Calculated properties

Within HSE06, AgBiSiSe4 in I-4, #82 (on the lattice of AgInSiSe4) is found to have a computed smallest direct gap of 1.885 eV.
In2Ga5P6Sb in R3m, #160 was studied in HSE06, where its computed smallest direct gap equals 0.706 eV.
In experiments on Ba2BiTaO6 (R-3), the band gap is 3.2 eV (film, 40 nm, optical absorption). Within HSE06, Ba2BiTaO6 in R-3 (at 4 GPa) is found to have a computed smallest direct gap of 3.547 eV and a median energy of the optical transitions of 8.800 eV.
Within GW (G₀W₀@r2SCAN), Hg3Zn4Te7 in R3m, #160 (R3m order with 43% unlike pairs) is found to have a computed smallest direct gap of 0.965 eV.
Within HSE12, Ga4Si2TeSe in I-4, #82 (at 1 GPa) is found to have a computed smallest direct gap of 1.694 eV.
Within rev-vdW-DF2, In2GeF4 in I4/mmm, #139 is found to have a computed smallest direct gap of 1.999 eV.
Within HSE06+D3, C5H4N2O2 in P2_1/m, #11 (-2% uniaxial strain along [010]) is found to have a computed smallest direct gap of 4.402 eV, an energy relative to the unstrained cell of 0.342 meV/atom and a uniaxial stress, positive in tension of -0.507 GPa.
Within HSE06, Sc3InAl2N6 in Amm2, #38 is found to have a computed smallest direct gap of 1.884 eV.
As2S2Se in R3m (-0.5% biaxial strain in the (0001) plane) was studied in rev-vdW-DF2, where its computed smallest direct gap equals 0.633 eV.
perovskite KZnF3 in Pm-3m (-1.2% biaxial strain in the (110) plane) was studied in HSE06@PBE, where its computed smallest direct gap equals 7.897 eV.
Within PBEsol, BiSbTe2Se2 in Cm, #8 is found to have a computed smallest direct gap of 0.425 eV.
CsPbI3 in Cmcm, #63 (+1.6% biaxial strain in the (001) plane, other dimensions held) was studied in PBEsol, where its computed smallest direct gap equals 2.289 eV.
Within PBEsol+D3(BJ), C16H12O2Se9 in P-1, #2 is found to have a computed smallest direct gap of 1.123 eV.
ZnN2O6 in Pa-3 (-0.8% uniaxial strain along [110]) was studied in HSE06@PBE, where its computed smallest direct gap equals 5.577 eV.
Within evGW0@PBEsol, HfSn2PtS8 in P3m1 is found to have a computed smallest direct gap of 2.253 eV and a median energy of the optical transitions of 5.462 eV.
Pb3SSe2 in P-3m1, #164 (+0.75% biaxial strain in the (0001) plane) was studied in PBEsol0, where its computed smallest direct gap equals 1.214 eV.
Within GLLB-SC, Ca2GeS4 in P21/m (on the lattice of Sr2GeS4) is found to have a computed smallest direct gap of 4.009 eV.
Yb4Sb2O in I4/mmm, #139 (on the lattice of Yb4As2O) was studied in HSE06 (remark: 4f levels left out), where its computed smallest direct gap equals 1.173 eV and its median energy of the optical transitions equals 4.563 eV.
HCdOF in Pmn2_1, #31 was studied in SCAN0, where its computed smallest direct gap equals 4.713 eV.
InGaAl5P7 in R3m, #160 was studied in LDA, where its computed smallest direct gap equals 1.329 eV.
CH4N2Te in P2_12_12, #18 was studied in vdW-DF-cx, where its computed smallest direct gap equals 1.946 eV.
Pb2SiO4 in Pnma, #62 (at 7.5 GPa) was studied in AM05, where its computed smallest direct gap equals 3.047 eV.
Experimentally, unstrained YN (Fm-3m) has a smallest direct gap of 1.45 eV (powder, optical absorption edge). Within evGW0@r2SCAN, rock-salt YN in Fm-3m (-1.5% biaxial strain in the (111) plane) is found to have a computed smallest direct gap of 1.227 eV.
Cd2OSe in I-42d, #122 (at 4 GPa) was studied in revM06, where its computed smallest direct gap equals 2.388 eV.
Within rVV10, Cd2Pb4I11Br in Pm (on the lattice of Sr2Pb4I11Br) is found to have a computed smallest direct gap of 1.606 eV.
BaMgAg2Ta2O8 in P-3, #147 was studied in mBJ, where its computed smallest direct gap equals 4.053 eV.
Experimentally, YTaN2O (alloy, Pnma) at ambient pressure has a band gap of 2.1 eV (diffuse reflectance). Within HSE06, YTaN2O in P4mm, #99 (at 10 GPa) is found to have a computed smallest direct gap of 2.196 eV and a hole mass (harmonic mean over directions) of 0.438 m_e.
C4H12F4O2S2Sn2 in P-1, #2 (at 4.5 GPa) was studied in HSE06, where its computed smallest direct gap equals 5.211 eV.
C2H2Cl4 in P2_1/c, #14 (at 1.5 GPa) was studied in MS1, where its computed smallest direct gap equals 5.832 eV.
Within LAK, Pb2AgCuS2F2 in P-4m2, #115 is found to have a computed smallest direct gap of 1.735 eV.
Within PBEsol, Mg4Sn4TeSSe6 in Cm, #8 (on the lattice of Mg4Zn4TeSSe6) is found to have a computed smallest direct gap of 0.611 eV.
I2Br in C2, #5 (+0.5% uniaxial strain along [100]) was studied in PBEsol+D3(BJ), where its computed smallest direct gap equals 1.493 eV.